BiLiSe3 in R-3c was studied in revTPSS, where its computed E_gap equals 0.00 eV. Within HSE06@PBE, CdO4Sn2Zn in P4mm (at 3 GPa) is found to have a computed minimum direct band gap of 1.685 eV. Within HSE06@PBE, MgO3Zn2 in Cmc21 (+1.6% uniaxial strain along [010], other dimensions held) is found to have a computed E_gap of 3.02 eV. When MgO3Zn2 (alloy, P63mc) is measured, the band gap is 3.99 eV (film, optical transmission). Within GGA-PBEsol, C5TaTi4 in R-3m (-1.5% uniaxial strain along [0001]) is found to have a cell volume per atom of 10.1 Å³ per atom.